1. Be2HgZnTe4 (space group Cm): PBEsol volume per atom 26 Å³ per atom
2. CaCdSe2 (space group P4/mmm): PBEsol volume per atom 24 Å³ per atom
3. PtSnS2Te2 (space group P3m1): HSE06+D3(BJ) volume per atom 23 Å³ per atom
4. Ba2Ga3Si (space group P6/mmm), -3% biaxial strain in the (11-20) plane: HISS volume per atom 26 Å³ per atom
5. MoIr5 (space group Cmmm), at 16 GPa: GAM volume per atom 14 Å³ per atom
6. Mg5S4Te (space group I-4m2): SevenNet-0 (machine-learned potential) volume per atom 25 Å³ per atom
7. Ba2IrO4 (space group I4/mmm), -1% biaxial strain in the (110) plane: SG4 volume per atom 15 Å³ per atom
8. AuSeBr (space group P-1): PET-OMAD-S+D3(BJ) (machine-learned potential) volume per atom 25 Å³ per atom [measured: AuSeBr (Pnma): volume 25.44 Å³/atom (diffraction)]
9. Sr4InGa5Si2 (space group Imm2): HSE12s volume per atom 26 Å³ per atom
10. titanium(IV) oxide-II: PET-OMAD-S (machine-learned potential) volume per atom 10 Å³ per atom [measured: TiO2 (P42/mnm): volume 10.41 Å³/atom (diffraction)]
11. LaWN3 (lanthanum tungsten nitride) (space group Pm): PBEsol volume per atom 13 Å³ per atom
12. BeZnTe2 (space group Pmn2_1): r2SCAN volume per atom 25 Å³ per atom